Simulation summary

GeTe [R-3m, No. 166], two-dimensional (2D) nanosheet, 2 ML by r2SCAN+rVV10 => calculated band gap 0.2 eV; vs experiment: bulk GeTe (amorphous): optical gap 0.5 eV (300 K, photon energy where absorption coefficient is 100 cm-1, optical absorption)
Ga2Zn2Y (100) surface [P4/nmm, No. 129], 6.1 Å thin film by DFT (r2SCAN) => calculated band gap 0.0 eV
Cu4Ge [P4/nbm, No. 125] by SCAN => calculated band gap 0.0 eV
TlSrO2Br (001) surface [P21/m, No. 11], 16.4 Å thin film by optPBE-vdW => calculated band gap 1.8 eV
PbInPt2Ba2Ge4 [P4mm, No. 99] by hybrid DFT (HSE06) => calculated band gap 0.0 eV
MoV (101) surface [P4/nmm, No. 129], 10.9 Å thin film by MS-B86bl => calculated band gap 0.0 eV
AlAg7 (100) surface [I4/mmm, No. 139], 8.1 Å thin film by hybrid DFT (HSE06) => calculated band gap 0.0 eV
AlZn2Cu5, (100) surface slab, t_film ≈ 7 Å, surface ∥ parent {110}_tet, Ga replacing the outermost Al by hybrid DFT (HSE06) => calculated band gap 0.0 eV
Ga3NP2 (100) surface [I-4m2, No. 119], 7.3 Å thin film by PBEsol+D3 => calculated band gap 0.5 eV
Al3RhCu2 [P4/mmm, No. 123] by DFT (r2SCAN) => calculated band gap 0.0 eV
Zn5MnZr2Hf4 [Cm, No. 8] by HSE12 => calculated band gap 0.0 eV
NaGeBiTe3 [Cm, No. 8] by hybrid DFT (HSE06) => calculated band gap 1.3 eV
Ir4VNb3 [I4/mmm, No. 139] by DFT (PBEsol) => calculated band gap 0.0 eV
MgRuIrSn [F-43m], (110) surface, 6.7 Å film by hybrid DFT (HSE06) => calculated band gap 0.0 eV
Pt2YMg4 (001) surface [P42/mnm, No. 136], 4.4 Å thin film by hybrid DFT (HSE06) => calculated band gap 0.0 eV
Nb3AsP2 [Fdd2], (010) surface, 14.3 Å film by hybrid DFT (HSE06) => calculated band gap 0.2 eV
Ag5IrSc6 (010) surface [Cmmm, No. 65], 21.4 Å thin film by HISS => calculated band gap 0.0 eV
YB6 (110) surface [Pm-3m, No. 221], 11.5 Å thin film by hybrid DFT (HSE06) => calculated band gap 0.0 eV
HfO2 [C2/m], (010) surface, 11.8 Å film by DFT (r2SCAN) => calculated band gap 4.5 eV; vs experiment: bulk HfO2 (phase not stated): band gap 5.5 eV
MoYN3 (100) surface [Ama2, No. 40], 11.2 Å thin film by DFT (r2SCAN) => calculated band gap 1.7 eV
L12-ordered Cu3Ag (111) surface, 6.4 Å thin film by hybrid DFT (HSE06) => calculated band gap 0.0 eV
Nb2Ti4CN5 (100) surface [C2/m, No. 12], 13.6 Å thin film by hybrid DFT (HSE06) => calculated band gap 0.0 eV
Zr2Ni2InSb [I-42d] by HSEsol => calculated band gap 0.6 eV
AgAlSe2 [P3m1] by mTASK (remark: doubtful: the cells may differ in a second way, such as a distortion that only some of them made, so their differences needn't come from the stated change) => calculated band gap 2.5 eV; vs experiment: AgAlSe2 (I-42d): band gap 2.55 eV
ZrAu2 [I4/mmm], (100) surface, 5.3 Å film by hybrid DFT (HSE06) => calculated band gap 0.0 eV
ScAu8Ag2 [C2/m], (100) surface, 7.1 Å film by DFT (r2SCAN) => calculated band gap 0.0 eV
Al5Ni2Co2Pt [Cm, No. 8] by DFT (r2SCAN) => calculated band gap 0.0 eV
Ga8NiCo3Ba4 [Cm, No. 8] by HISS => calculated band gap 0.0 eV
AgOF, (010) surface slab, thickness: approx. 10 Å, indexing: ordered cell by hybrid DFT (HSE06) (remark: doubtful: the cell's symmetry or starting geometry may have kept it from a lower structure) => calculated band gap 0.7 eV
Pt3Au2, (0001) film, about 12 Å thick ({111} on the underlying cubic axes), with Cu for the outermost Pt by DFT-LDA => calculated band gap 0.0 eV
BaPdCl4 [Pbcn], (010) surface, 6.2 Å film by DFT (PBEsol) => calculated band gap 1.5 eV
GaNi2La [P63/mmc, No. 194] by DFT-LDA => calculated band gap 0.0 eV